Calculated properties

At the TASK level, calcium tin oxide (CaSnO3) (R-3) (-4.5% biaxial strain parallel to (0001), zero out-of-plane strain) (remark: doubtful) shows a reciprocal of the direction-averaged inverse hole effective mass of 2.641 m₀.
According to LDA, C6H8N8O8 (C2/m) (P = 1.5 GPa) has a reciprocal of the direction-averaged inverse hole effective mass of 1.244 m₀.
According to r²SCAN+D3(BJ), PtS2Cl6 (P-1) (P = 4 GPa) (remark: doubtful) has a reciprocal of the direction-averaged inverse hole effective mass of 2.007 m₀.
According to MS-PBEl, MgVSe2 (C2/m) has a reciprocal of the direction-averaged inverse hole effective mass of 1.363 m₀ and a max. atomic spin moment ms of 2.593 μ_B.
At the PBEsol level, Sc4TeSe5 (C2) (+3.6% axial strain in the [100] direction) shows a reciprocal of the direction-averaged inverse hole effective mass of 0.300 m₀, a strain energy per atom of 6.146 meV atom⁻¹ and a uniaxial stress σ (positive in tension) of 2.274 GPa.
At the PBEsol level, Pb3GeS2SeTe (I4mm) (remark: doubtful: the gap is so narrow that the bands may be inverted) shows a reciprocal of the direction-averaged inverse hole effective mass of 0.317 m₀.
According to OFR2, β-iron disilicide (P = 2 GPa) has a reciprocal of the direction-averaged inverse hole effective mass of 0.261 m₀. In experiments on FeSi2 (Cmce) at ambient pressure, the hole mass is 0.9 m_e (multi-band fit to Udono's measured conductivity).
According to PBEsol, Ga4Al3As7 (R3) has a reciprocal of the direction-averaged inverse hole effective mass of 0.146 m₀.
According to TASK, RbMgSb (P4/nmm) (remark: doubtful) has a reciprocal of the direction-averaged inverse hole effective mass of 0.601 m₀.
According to r2SCAN, LiLuCl4 (I41/a) (+1.2% biaxial strain in the (100) plane) (remark: doubtful) has a reciprocal of the direction-averaged inverse hole effective mass of 1.118 m₀.
At the GLLB-SC level, H3GaNF3 (Aem2) (+2.25% (010) biaxial strain) (remark: doubtful) shows a reciprocal of the direction-averaged inverse hole effective mass of 6.779 m₀.
According to r2SCAN, K4Sn4As2SbP (Cm) (with the lattice vectors of K4Pb4As2SbP) has a reciprocal of the direction-averaged inverse hole effective mass of 0.397 m₀.
According to PBEsol, LaBi2O4Cl (P4/mmm) (+0.5% biaxial strain in the (001) plane) has a reciprocal of the direction-averaged inverse hole effective mass of 1.026 m₀, a 50th-percentile optical transition energy of 5.969 eV, a strain energy per atom of 0.464 meV atom⁻¹ and a mean biaxial stress (tension positive) of 1.065 GPa.
According to r²SCAN+D3(BJ), trifluorosilane (SiHF3) (P6_3) (P = 8 GPa) (remark: doubtful) has a reciprocal of the direction-averaged inverse hole effective mass of 5.651 m₀.
At the optB88-vdW level, PbSnS2 (Amm2) (-1% (001) biaxial strain) shows a reciprocal of the direction-averaged inverse hole effective mass of 0.215 m₀.
According to M06-SX, Cs2NaFeBr6 (Fm-3m) (remark: not the ground state; doubtful) has a reciprocal of the direction-averaged inverse hole effective mass of 1.183 m₀.